Calculated properties

1. PbHgS2 [P3m1], at the lattice parameters of SnHgS2: SCAN electronic DOS in a window of about ±0.2 eV centered on the Fermi energy 0.091 states/eV per atom
2. Y2ZnIn [Fm-3m]: hybrid DFT (HSE06) electronic DOS in a window of about ±0.2 eV centered on the Fermi energy 0.514 states/eV per atom, average v_F 4.638 10⁵ m/s
3. Cr2CoB2 [Immm]: mBEEF electronic DOS in a window of about ±0.2 eV centered on the Fermi energy 0.699 states/eV per atom
4. GdH3 [P63/mmc], -1% biaxial strain in the (0001) plane: hybrid DFT (HSE06) electronic DOS in a window of about ±0.2 eV centered on the Fermi energy 0.016 states/eV per atom, largest local magnetic moment (spin contribution) 6.863 Bohr magnetons
5. VRhCoIr [Pmmm]: MS-PBEl electronic DOS in a window of about ±0.2 eV centered on the Fermi energy 0.487 states/eV per atom, average v_F 4.573 10⁵ m/s
6. YTiMoIr2 [I-4m2]: DFT (r2SCAN) electronic DOS in a window of about ±0.2 eV centered on the Fermi energy 0.654 states/eV per atom
7. hcp Ti: DFT (PBEsol) electronic DOS in a window of about ±0.2 eV centered on the Fermi energy 1.131 states/eV per atom, average v_F 2.700 10⁵ m/s, Voigt–Reuss–Hill shear modulus 44.89 GPa, aggregate Young's modulus Y (VRH) 119.6 GPa, elastic stiffness c11 178.4 GPa, elastic stiffness c12 92.98 GPa; vs observed: shear modulus = 46 GPa (ultrasonic pulse-echo), Young's modulus = 110 GPa (approximate), C11 = 162.4 GPa (α, hexagonal close-packed, single crystal, 298 K, adiabatic), C12 = 92 GPa (hcp)
8. Ga3AsSb2 [Cm]: AM05 electronic DOS in a window of about ±0.2 eV centered on the Fermi energy 0.376 states/eV per atom
9. LaTiNi2Ge2 [P-3m1], biaxial ε_∥ = +3%, (0001) plane: AM05 electronic DOS in a window of about ±0.2 eV centered on the Fermi energy 0.722 states/eV per atom
10. La6SnPb2 [Amm2]: vdW-DF3-opt2 electronic DOS in a window of about ±0.2 eV centered on the Fermi energy 1.091 states/eV per atom
11. FePtNi3 [Imm2]: hybrid DFT (HSE06) electronic DOS in a window of about ±0.2 eV centered on the Fermi energy 0.360 states/eV per atom, spin polarization P close to the Fermi level -43.47 %, largest local magnetic moment (spin contribution) 3.441 Bohr magnetons
12. Rb2KAs [P63/mmc], -0.5% biaxial strain in the (0001) plane: DFT (PBEsol) electronic DOS in a window of about ±0.2 eV centered on the Fermi energy 0.551 states/eV per atom, strain energy per atom 0.224 meV per atom, half-trace of the in-plane stress tensor (compression negative) -0.161 GPa
13. Mn3Ge [P63/mmc], uniaxially strained by +2.4% along [1-100], zero transverse strain: EV93 electronic DOS in a window of about ±0.2 eV centered on the Fermi energy 0.827 states/eV per atom, spin polarization P close to the Fermi level -0.54 %, largest local magnetic moment (spin contribution) 1.709 Bohr magnetons; vs observed: Mn3Ge (P63/mmc): ordered moment = 2.5 μB (for Mn, roughly, at 100 K, by neutron diffraction, on a powder)
14. CdSc2Zr [P4/mmm]: N12 electronic DOS in a window of about ±0.2 eV centered on the Fermi energy 1.116 states/eV per atom
15. Au2In2Sb [P3m1]: HSEsol electronic DOS in a window of about ±0.2 eV centered on the Fermi energy 0.331 states/eV per atom
16. gamma-TiAl, ε_[110] = +0.75%, uniaxial: DFT (PBEsol) electronic DOS in a window of about ±0.2 eV centered on the Fermi energy 0.927 states/eV per atom, average v_F 3.607 10⁵ m/s, strain energy per atom 0.286 meV per atom, σ (uniaxial, tension positive) 0.912 GPa
17. Ca2NbO4 [I4/mmm]: hybrid DFT (HSE06) electronic DOS in a window of about ±0.2 eV centered on the Fermi energy 0.270 states/eV per atom
18. Fe2PtAl3 [P4/mmm], uniaxially strained by +2% along [100], zero transverse strain: DFT (r2SCAN) electronic DOS in a window of about ±0.2 eV centered on the Fermi energy 0.678 states/eV per atom, spin polarization P close to the Fermi level -42.82 %, largest local magnetic moment (spin contribution) 1.981 Bohr magnetons, σ (uniaxial, tension positive) -8.466 GPa
19. WFe3Ni4 [I4/mmm]: DFT (PBEsol) electronic DOS in a window of about ±0.2 eV centered on the Fermi energy 0.966 states/eV per atom, spin polarization P close to the Fermi level -26.03 %, largest local magnetic moment (spin contribution) 2.531 Bohr magnetons
20. ScGa [Pnma], at the lattice parameters of ScSi: DFT (PBEsol) electronic DOS in a window of about ±0.2 eV centered on the Fermi energy 0.770 states/eV per atom, Voigt–Reuss–Hill shear modulus 51.60 GPa, aggregate Young's modulus Y (VRH) 135.9 GPa, polycrystalline Poisson's ratio ν (Hill average) 0.317, longitudinal wave velocity of the polycrystalline aggregate 5.968 km/s, speed of sound (shear waves, polycrystal) 3.089 km/s
21. Mg2PdAl [P63/mmc]: hybrid DFT (HSE06) electronic DOS in a window of about ±0.2 eV centered on the Fermi energy 0.249 states/eV per atom, Voigt–Reuss–Hill shear modulus 43.54 GPa, aggregate Young's modulus Y (VRH) 110.4 GPa, elastic stiffness c11 149.6 GPa, elastic stiffness c12 80.35 GPa, elastic stiffness c13 39.80 GPa
22. CsRb3Cu2Sn2 [Pm], (010) plane strained biaxially by +1%, remaining dimensions unchanged: N12 electronic DOS in a window of about ±0.2 eV centered on the Fermi energy 0.720 states/eV per atom
23. Ta7V [R-3m]: DFT (r2SCAN) electronic DOS in a window of about ±0.2 eV centered on the Fermi energy 1.378 states/eV per atom
24. NbMo3CN3 [P3m1], biaxial ε_∥ = +2.4%, (0001) plane: LAK electronic DOS in a window of about ±0.2 eV centered on the Fermi energy 0.327 states/eV per atom
25. Cs2KVI6 [Fm-3m]: MS2 (remark: doubtful: the average over energy may be far from the value at the Fermi level itself, and can even change the other way) electronic DOS in a window of about ±0.2 eV centered on the Fermi energy 0.802 states/eV per atom
26. Fe2Si [P-3m1], ε_[0001] = +1.6%, uniaxial: DFT (LDA) electronic DOS in a window of about ±0.2 eV centered on the Fermi energy 0.656 states/eV per atom, spin polarization P close to the Fermi level 38.32 %, largest local magnetic moment (spin contribution) 2.434 Bohr magnetons, magnetocrystalline anisotropy K per atom (K > 0 for an easy axis) -0.040 meV per atom, K_MCA (> 0 for an easy axis) -0.634 MJ/m³, orbital magnetic moment of the most magnetic element 0.016 Bohr magnetons
27. LaMnNP [P4/nmm]: hybrid DFT (HSE06) electronic DOS in a window of about ±0.2 eV centered on the Fermi energy 0.076 states/eV per atom, spin polarization P close to the Fermi level 49.09 %, largest local magnetic moment (spin contribution) 2.097 Bohr magnetons
28. Nb5Mn [P4/mmm], ε_[100] = +2%, uniaxial: DFT (r2SCAN) electronic DOS in a window of about ±0.2 eV centered on the Fermi energy 0.938 states/eV per atom, strain energy per atom 3.641 meV per atom, σ (uniaxial, tension positive) 3.539 GPa
29. Cu3Au-type PtNi3: DFT (r2SCAN) electronic DOS in a window of about ±0.2 eV centered on the Fermi energy 1.203 states/eV per atom, average v_F 3.057 10⁵ m/s, spin polarization P close to the Fermi level -74.67 %, largest local magnetic moment (spin contribution) 0.913 Bohr magnetons
30. AlB2-type TaB2: LDA+SOC electronic DOS in a window of about ±0.2 eV centered on the Fermi energy 0.329 states/eV per atom, average v_F 8.626 10⁵ m/s
31. delta′-NbN, ε_[11-20] = -1.5%, uniaxial: rev-vdW-DF2 electronic DOS in a window of about ±0.2 eV centered on the Fermi energy 0.198 states/eV per atom, average v_F 4.389 10⁵ m/s
32. TaNb4As5 [R-3m], at 6 GPa: r2SCAN+rVV10 electronic DOS in a window of about ±0.2 eV centered on the Fermi energy 0.808 states/eV per atom